{"formula": "Sc8TeSe3", "sg": "Amm2", "xc": "r2SCAN", "atomic volume [Å³/atom]": 20}
{"formula": "Al1 Ga1 Sc6", "sg": "Amm2, No. 38", "xc": "r2SCAN", "atomic volume [Å³/atom]": 21}
{"formula": "beta-TeO3", "case": "In substitutional on Te (InTe), 1 in 8", "xc": "SCAN", "net spin magnetic moment per cell [μ_B]": 3, "maximum local spin moment [μ_B]": 0.300}
{"formula": "La1 Nb2 O6 (110) surface", "sg": "C2/m, No. 12", "case": "11.0 Å film", "xc": "r2SCAN", "specific surface energy [J/m²]": 0.8}
{"formula": "Te1 Zn1", "sg": "P6_422, No. 181", "xc": "r2SCAN", "lattice parameter a [angstrom]": 4.295, "length of lattice vector c [angstrom]": 9.721}
{"formula": "Ag2 La5 Sn1", "sg": "I4/mcm, No. 140", "case": "neutral vacant Sn site (VSn), 32-atom cell", "xc": "r2SCAN", "average outward relaxation of the first-neighbor shell around the defect [angstrom]": -0.228, "maximum displacement of a host atom from its unrelaxed position [angstrom]": 1.236}
{"formula": "NiAs-type AlAs", "sg": "P63/mmc", "case": "Pb substituting for Al, 1 in 18", "xc": "SCAN", "electronic density of states near the Fermi level (within about 0.4 eV) [states/eV per atom]": 0.203}
{"formula": "TiMo2", "sg": "I4/mmm", "xc": "MACE-MPA-0 (machine-learned potential)", "Voigt–Reuss–Hill shear modulus [GPa]": 76.71, "E_Hill [GPa]": 206.6, "C11 [GPa]": 395.2, "C12 [GPa]": 114.3, "C13 [GPa]": 150.5, "C33 [GPa]": 397.7}
{"formula": "A15 Nb3Sn", "sg": "Pm-3n, No. 223", "xc": "LAK", "atomic volume [Å³/atom]": 19, "experiment": "volume 18.49 Å³/atom (diffraction)"}
{"formula": "Hf1 Se2 Te2 Ti1", "sg": "P3m1, No. 156", "case": "P substitutional on Te (PTe) (site 2 of 4), 1 in 12", "xc": "HSE06+D3(BJ)", "remark": "doubtful: it includes the strain energy of another functional's geometry", "energy of substitution [eV]": 0.9}
{"formula": "In2 Zn1", "sg": "Fm-3m, No. 225", "case": "neutral interstitial O atom (O_i), 24-atom cell, Zn-rich", "xc": "HSE06", "remark": "doubtful: it includes the strain energy of another functional's geometry", "E_form [eV]": -1.1}
{"formula": "Mn3 Ni2 (110) surface", "sg": "P4/mmm, No. 123", "case": "7.8 Å film", "xc": "r2SCAN", "remark": "doubtful", "electron spin polarization in an energy window around EF [%]": -39.52}
{"formula": "Ti2VO6", "sg": "Pnnm", "case": "(100) surface, 9.3 Å film", "xc": "optB88-vdW", "E_vac − EF [eV]": 5.4}
{"formula": "Al1 Pd2 Sb1 Zr2", "sg": "I-42d, No. 122", "xc": "SevenNet-l3i5 (machine-learned potential)", "remark": "without LO-TO splitting", "highest optical phonon frequency at Γ [cm⁻¹]": 257}
{"formula": "Sc6In2O", "sg": "Fm-3m", "xc": "BEEF-vdW", "electronic density of states near the Fermi level (within about 0.4 eV) [states/eV per atom]": 1.066}
{"formula": "Mo1 Rh2", "sg": "Pnma, No. 62", "case": "Fe substitutional on Rh (FeRh) (site 1 of 2), 1 in 16", "xc": "r2SCAN", "electronic density of states near the Fermi level (within about 0.4 eV) [states/eV per atom]": 0.647}
{"formula": "Mg1 Rh1 Zn1 Zr1", "sg": "F-43m, No. 216", "xc": "r2SCAN", "electronic density of states near the Fermi level (within about 0.2 eV) [states/eV per atom]": 0.636, "Fermi-surface average of vF [10⁵ m/s]": 4.484}
{"formula": "ZrTiZnGa", "sg": "I-4m2", "case": "(100) surface, 6.2 Å film", "xc": "PET-MAD-S 1.6 (machine-learned potential)", "specific surface energy [J/m²]": 1.8}
{"formula": "Pt1 Y2 (001) surface", "sg": "Pnma, No. 62", "case": "17.4 Å film", "xc": "v2-sregTM", "E_vac − EF [eV]": 2.9}
{"formula": "Bi1 In2 S4 Sb1", "sg": "P2/m, No. 10", "xc": "MACE-MPA-0 (machine-learned potential)", "ΔH_mix relative to InBiS2 (R-3m) and InSbS2 (R-3m) [meV atom⁻¹]": 5.341}
{"formula": "C5 Ti6 (110) surface", "sg": "C2/m, No. 12", "case": "13.1 Å film", "xc": "PET-OMat-S (machine-learned potential)", "specific surface energy [J/m²]": 2.5}
{"formula": "C2 Co1 Sc1", "sg": "P4/nmm, No. 129", "xc": "r2SCAN", "lattice parameter a [angstrom]": 3.339, "length of lattice vector c [angstrom]": 7.174, "ρ [g cm⁻³]": 5.313, "average distance from each atom to its closest neighbor [angstrom]": 1.754, "average bond length from Co to its 4 closest atoms [angstrom]": 1.986, "experiment": "a = 3.334, c = 7.292 Å (PbFCl-type or UCoC2-type structure)"}
{"formula": "Bi2 Rb2 Sc2 Se1", "sg": "I4/mmm, No. 139", "case": "neutral vacant Se site (VSe), 35-atom cell", "xc": "PBEsol", "electronic density of states near the Fermi level (within about 0.4 eV) [states/eV per atom]": 0.366}
{"formula": "Cl2 K1 Rb1", "sg": "Fm-3m, No. 225", "xc": "r2SCAN", "me* [m0]": 0.39}
{"formula": "Ag3 Bi1 O4", "sg": "P-43n, No. 218", "xc": "PBEsol", "transverse elastic wave velocity in the polycrystal [km s⁻¹]": 0.899, "elastic Debye temperature θD [K]": 126.7}
{"formula": "Al3 Mo1 Sc2", "sg": "R-3m, No. 166", "case": "neutral antisite Mo on the Sc sublattice (MoSc), 24-atom cell", "xc": "MS-B86bl", "electronic density of states near the Fermi level (within about 0.4 eV) [states/eV per atom]": 0.691}
{"formula": "post-perovskite CaIrO3 (110) surface", "case": "6.0 Å film", "xc": "PBEsol", "remark": "doubtful", "maximum local spin moment [μ_B]": 0.000}
{"formula": "Ag1 Au3 Cu2 Sn2", "sg": "Pm, No. 6", "case": "neutral vacant Ag site (VAg), 32-atom cell", "xc": "HSEsol", "electronic density of states near the Fermi level (within about 0.4 eV) [states/eV per atom]": 0.289}
{"formula": "Ga2 Hf1 Zn1", "sg": "P4/mmm, No. 123", "xc": "PBEsol", "lattice parameter a [angstrom]": 4.030, "ρ [g cm⁻³]": 9.912, "average distance from each atom to its closest neighbor [angstrom]": 2.823, "average bond length from Hf to its 12 closest atoms [angstrom]": 2.832}
{"formula": "Ti2MoAl", "sg": "P4/mmm", "xc": "MACE-MPA-0 (machine-learned potential)", "atomic volume [Å³/atom]": 16}
{"formula": "Ge6 Mo1 W1 Zr8", "sg": "I-42m, No. 121", "xc": "PBEsol", "incompressibility [GPa]": 154}
{"formula": "Bi1 In1 Mg1 Sn1 (110) surface", "sg": "P4mm, No. 99", "case": "9.7 Å film", "xc": "LDA", "remark": "doubtful: the cells may differ in a second way, such as a distortion that only some of them made, so their differences needn't come from the stated change", "E_vac − EF [eV]": 4.4}